When a Mo_Rh center (4-fold site) in Rh5MnSe8 in I-4m2 (site fraction 1/10) is calculated with DFT-r2SCAN (remark: doubtful), the DOS near EF (about ±0.4 eV) is 0.343 states/eV per atom, the spin polarisation in the vicinity of the Fermi level is -8.42 %, the net spin magnetic moment per cell is 3.673 Bohr magnetons and the largest atomic spin magnetic moment is 4.142 Bohr magnetons.

When a Ga_Si center in chalcopyrite magnesium silicon phosphide in I-42d (site fraction 1/16) is calculated with DFT-r2SCAN, the a-axis length is 5.736 angstrom, the unit-cell edge length c is 10.18 angstrom, the mean dopant-site bond length (CN = 4) is 2.348 angstrom and the ΔV_atom/V_atom is 0.392 %.

When Nb2PdS6 in C2/m is calculated with TM, the calculated VBM–CBM gap is 0.00 eV.

We ran DFT (LDA) on a neutral Va_O center (site 1 of 3) in Mo2Ag6O7F3Cl in P3m1 (38-atom supercell) and found that its calculated largest energy gap near the Fermi level is 1.526 eV and its calculated energy gap between occupied and unoccupied states is 1.526 eV.

We ran PBE0-1/3 on a P_S center (next to 1 Ba and 5 Sr) in ordered Ba0.25Sr0.75S in Cmmm (site fraction 1/16) (remark: doubtful) and found that its calculated largest energy gap near the Fermi level is 2.630 eV.

We ran DFT-r2SCAN on a Na_Hf center in Nb2Ti3HfN6 in P4/mmm (site fraction 1/4) and found that its ΔE_sub is 1.69 eV.

When a vanadium dopant on a W site in WBa2O5 in Pnma (site fraction 1/4) is calculated with TM (remark: doubtful: it includes the strain energy of another functional's geometry), the ΔE_sub is 1.46 eV.

We ran DFT-HSE06 on PtLa2Ba (11-20) in R-3m (t_film = 6.3 Å) and found that its calculated VBM–CBM gap is 0.00 eV.

We ran SCAN+rVV10 on a neutral Va_Sn center in Sn4Ag in C2/m (30-atom supercell) and found that its DOS near EF (about ±0.4 eV) is 0.419 states/eV per atom.

When a neutral Se_i center in SnPb3SSe3 in Amm2 (32-atom simulation cell, with respect to the elemental phases) is calculated with DFT-PBEsol (remark: doubtful), the defect formation energy is 1.38 eV.

We ran DFT (LDA) on a neutral Si vacancy in a sheet of SiBiTe3 (30-atom cell) (remark: doubtful: the moment doesn't fit the electron count, so bands are partly filled on this k-mesh) and found that its net spin magnetic moment per cell is 0.932 Bohr magnetons and its largest atomic spin magnetic moment is 0.069 Bohr magnetons.

We ran DFT-HSE06 on an O_S center (4-fold site) in ZnSnS2 in P63mc (doped with 6.25% oxygen) and found that its calculated largest energy gap near the Fermi level is 1.125 eV and its calculated energy gap between occupied and unoccupied states is 1.125 eV.

We ran DFT (LDA) on BeMnSe2 in P-4m2 and found that its magnetic moment is 1.25 μB per atom.

When a neutral Zn-on-Ca antisite in CaZnSi in P63/mmc (24-atom cell) is calculated with r2SCAN-L (remark: doubtful: the average over energy may be far from the value at the Fermi level itself, and can even change the other way), the DOS near EF (about ±0.4 eV) is 0.201 states/eV per atom.

When HfIn2SiO7 (010) in Cm (t_film = 4.4 Å) is calculated with DFT-r2SCAN, the ionization energy is 6.49 eV.

When NiPd6Co2 (100) in Fmmm (t_film = 5.7 Å) is calculated with DFT-PBEsol, the magnetic moment is 0.77 μB per atom.

When double perovskite MoMgBa2O6 is calculated with r2SCANh, the mean atomic volume is 13.2 Å3/atom.

We ran DFT-r2SCAN on a Mn_Al center in AlTi2C MAX phase (doped with 12.5% manganese) and found that its a-axis length is 3.050 angstrom, its unit-cell edge length c is 13.80 angstrom, its mean dopant-site bond length (CN = 12) is 2.979 angstrom and its ΔV_atom/V_atom is 0.309 %.

When a neutral Va_La center (next to 4 Ga and 4 Zn) in GaZn2La3 in Cmmm (24-atom supercell) is calculated with DFT-r2SCAN, the DOS near EF (about ±0.4 eV) is 0.951 states/eV per atom.

We ran DFT-PBEsol on TiZrRb4Sb4 in I222 (remark: doubtful: the gap is so narrow that the bands may be inverted) and found that its average electron effective mass is 2.56 m_e.

We ran DFT-PBEsol on Al2CoPd6 in Fmmm and found that its magnetic moment is 0.24 μB per atom.

We ran SevenNet-l3i5 (machine-learned potential) on a neutral Pd_Sr center (16-fold site) in AuPd8Sr3 in C2/m (36-atom simulation cell, with respect to the elemental phases) and found that its defect formation energy is 2.26 eV.

When Co3V in P63/mmc is calculated with DFT-r2SCAN, the mean atomic volume is 10.5 Å3/atom. In experiments on Co3V (P6/mmm), the volume is 11.21 Å³/atom (diffraction).

When a Ba_Y center in yttrium scandate in Imma (doped with 25% barium) is calculated with DFT-r2SCAN, the net spin magnetic moment per cell is 1 Bohr magnetons and the largest atomic spin magnetic moment is 0.639 Bohr magnetons.

When CoFe2Ge in F-43m is calculated with DFT-PBEsol, the elastic stiffness coefficient c44 is 135.9 GPa, the largest atomic spin magnetic moment is 2.620 Bohr magnetons and the Poisson's ratio (Hill) is 0.331.

We ran DFT-HSE06 on WNi2 in P6/mmm and found that its DOS near EF (about ±0.4 eV) is 0.608 states/eV per atom.

When a Mg_Pd center (site 2 of 3) in vysotskite (palladium(II) sulfide) in P42/m (site fraction 1/16) is calculated with PET-OMat-S (machine-learned potential), the ΔE_sub is -1.36 eV.

When In12Ni3Co in Amm2 is calculated with DFT-PBEsol, the mixing energy relative to CoIn3 and NiIn3 in the P42/mnm structure is 1.740 meV per atom.

We ran r2SCAN+SOC on a Zn_Sn center in SnZr5Ge2 in Fmmm (site fraction 1/4) and found that its DOS near EF (about ±0.4 eV) is 0.931 states/eV per atom.

When the (101) surface of Nb2Co in I4/mcm (9.6 Å film) is calculated with DFT-r2SCAN, the DOS near EF (about ±0.2 eV) is 1.067 states/eV per atom.

We ran r2SCAN+rVV10 on a sheet of TaSe2 in P-6m2 (3 layers) (remark: doubtful: the cells may differ in a second way, such as a distortion that only some of them made, so their differences needn't come from the stated change) and found that its WF is 5.62 eV. When TaSe2 (P63/mmc) is measured, the work function is 5.5 eV (film, 4 layers, in-situ ultraviolet photoemission).

When C substituting for O (5-fold site) in Ti4O5 in I4/m (20% C) is calculated with TPSS, the DOS near EF (about ±0.4 eV) is 0.339 states/eV per atom.